Calculated properties

KNbSe2 (space group P63/mmc) | r²SCAN+rVV10 | average volume per atom 22.6 Å^3/atom; vs observed: volume 22.34 Å³/atom (diffraction)
Ni3PtN (space group Pm-3m), (100) surface | r2SCAN | surface energy 1.74 J m⁻²